Computed values

- C40 TaSi2, -1.5% isotropic strain within the (0001) plane: SCAN calculated band gap 0.00 eV; vs expt.: unstrained TaSi2 (P6422): band gap 0 eV (a metal, no gap)
- Mn2RhN [P-6m2]: DFT-PBEsol calculated band gap 0.00 eV
- Rb2CaF2I2 [I4/mmm]: DFT-PBEsol calculated band gap 4.00 eV
- LiTiPb2O6 [I4/m]: DFT (LDA) calculated band gap 0.00 eV